How well do first-principles methods describe melilite-type Sr2MgSi2O7?

### Highest zone-center phonon (calculated without LO-TO splitting)
| source | value | notes |
|---|---|---|
| expt. | 1006 cm⁻¹ | powder, FT-IR absorption in KBr discs |
| r²SCAN | 1007 cm⁻¹ | calculated |

### Lattice constant a
| source | value | notes |
|---|---|---|
| expt. | 8.01 Å | powder X-ray diffraction |
| expt. | 8.011 Å | 295 K, powder XRD |
| optB86b-vdW | 8.031 Å | calculated |
| PBE | 8.09 Å | calculated |
| rVV10 | 8.071 Å | calculated |
| revPBE+D3 | 8.031 Å | calculated |
| vdW-DF2 | 8.148 Å | calculated |
| BEEF-vdW | 8.11 Å | calculated |
| LDA | 7.913 Å | calculated |
| PBE0 | 8.018 Å | calculated |
| r2SCANh | 7.996 Å | calculated |
| AM05 | 8.033 Å | calculated |
| r²SCAN | 8.013 Å | calculated |
| PBEsol | 8.004 Å | calculated |
| HSE06 | 8.02 Å | calculated |
| r2SCAN0 | 7.976 Å | calculated |

### Band gap
| source | value | notes |
|---|---|---|
| expt. | 7.0 eV | optical gap, roughly, between 10 K and room temperature, from the excitation spectra of Eu²⁺ |
| expt. | 7.29 eV | optical gap, powder, 10 K, host exciton peak in synchrotron VUV excitation spectrum |
| PBEsol | 4.51 eV | calculated |
| mBJ | 7.05 eV | calculated |
| HSE06, on the r2SCAN structure | 6.32 eV | calculated |
| optB88-vdW | 4.61 eV | calculated |
| r²SCAN | 5.26 eV | calculated |
| HSE03 | 6.04 eV | calculated |
| HSE06 | 6.32 eV | calculated |
| vdW-DF2 | 4.32 eV | calculated |
| PBE | 4.52 eV | calculated |
| LDA | 4.44 eV | calculated |
| PBE0 | 7.05 eV | calculated |
| PBE+D3(BJ) | 4.64 eV | calculated |
| G0W0 from HSE06, on the r2SCAN structure | 8.18 eV | calculated |
| BEEF-vdW | 4.69 eV | calculated |